Simulation summary

[DFT (PBE)] indium monoselenide (#58), (010)-oriented surface, d_slab = 22.1 Å: E_vac − EF = 4.17 eV [experiment: InSe (R3m): work function = 4.5 eV ((001) face, XPS secondary-electron cutoff)]
[DFT (PBEsol)] silicon, (111)-oriented surface, H-terminated 6.3 Å slab: electron affinity = 3.58 eV
[DFT (PBE)] intermetallic NaLaGa8 (#12), (010)-oriented surface, d_slab = 8.9 Å: surface formation energy = 0.63 J/m²
[HSE06@PBE] ordered Ga0.6Al0.4As (#8): calculated width of the largest electronic gap close to EF = 1.820 eV, calculated HOMO-LUMO gap = 1.820 eV [experiment: Ga0.6Al0.4As (alloy, F-43m): band gap = 1.92 eV (film, 296 K, band-edge photoluminescence peak energy, composition by AES)]
[DFT (PBE)] ordered Si0.5Sn0.5 (#40), Ge_{Si} center (3-fold site), 1 out of 16: mean density of states in a window of roughly ±0.4 eV centred on EF = 0.393 states/eV per atom
[SevenNet-l3i5 (machine-learned potential)] intermetallic SrMgScCd (#99): cell volume per atom = 28.4 Å^3/atom
[r2SCAN meta-GGA] tungsten titanium oxide WTiO4 (#51): mean density of states in a window of roughly ±0.4 eV centred on EF = 0.337 states/eV per atom
[DFT-LDA] scandium silver bromide ScAgBr4 (#10), two-dimensional crystal, 2 monolayers: electron affinity = 4.95 eV
[r2SCAN+D3(BJ)] ordered W0.75Mo0.25Se2 (#187), V_{Se} (q = 0) center (site 4 of 4), 36-atom supercell (remark: doubtful): calculated width of the largest electronic gap close to EF = 0.324 eV
[DFT (PBEsol)] B3AlP2As2 (#8), (010)-oriented surface, d_slab = 5.1 Å: E_vac − EF = 5.26 eV
[r2SCAN meta-GGA] AlB2-type CaGa2, (11-20)-oriented surface, d_slab = 8.6 Å: mean density of states in a window of roughly ±0.2 eV centred on EF = 0.780 states/eV per atom
[PBE+D3(BJ)] magnesium tin bromide Mg2SnBr6 (#12), two-dimensional crystal, 1-layer: E_form = -1.41 eV atom⁻¹
[DFT (PBE)] platinum mercury selenide Pt2HgSe3 (#164), Au_{Pt} center (6-fold site), 12.5% Au substitution: mean density of states in a window of roughly ±0.4 eV centred on EF = 0.223 states/eV per atom
[r2SCAN meta-GGA] intermetallic CuSn4 (#68): cell volume per atom = 24.0 Å^3/atom
[DFT (PBEsol)] copper indium tin oxide CuInSnO4 (#74), In_{Cu} (q = 0) center, 28-atom supercell, referenced to the pure elements: formation energy E_f = -1.60 eV
[DFT (PBEsol)] C15 CaPd2 (Fd-3m), Hf substituting for Ca, 12.5% Hf: mean density of states in a window of roughly ±0.4 eV centred on EF = 0.556 states/eV per atom
[DFT (PBE)] barium strontium hafnium oxide BaSrHf2O6 (#121), (100)-oriented surface, d_slab = 8.7 Å: electron affinity = 2.24 eV
[DFT-LDA] ordered GeS0.5Te0.5 (#160), (11-20)-oriented surface, d_slab = 4.0 Å: ionization potential = 4.98 eV
[HSE06@PBE] wurtzite gallium arsenide, (10-10)-oriented surface, d_slab = 3.5 Å: electron affinity = 3.42 eV [experiment: GaAs (F-43m): electron affinity = 4.07 eV (300 K)]
[r2SCAN+D3(BJ)-ATM] kesterite copper zinc silicon selenide, Au_{Zn} center, 1 out of 4: substitutional energy = 1.96 eV
[DFT-LDA] mercury telluride (#216): cell volume per atom = 33.9 Å^3/atom [experiment: volume = 33.50 Å³/atom (diffraction)]
[DFT-LDA] ordered In0.75Ga0.25P (#160): calculated width of the largest electronic gap close to EF = 0.346 eV, calculated HOMO-LUMO gap = 0.346 eV [experiment: In0.75Ga0.25P (P63mc): band gap = 1.6 eV (nanostructure, 10 K, photoluminescence assigned to band-to-band emission)]
[PET-OMAD-S (machine-learned potential)] beta-bismuth oxide: cell volume per atom = 16.7 Å^3/atom [experiment: volume = 16.88 Å³/atom (diffraction)]
[PBE+D3(BJ)] Hf2ZrSe3Te3 (#8), two-dimensional crystal, 1-layer: mean nearest-neighbour distance = 2.734 Å, out-of-plane distance between the outermost atoms = 3.733 Å, lattice constant a = 3.819 Å, b-axis lattice constant = 19.87 Å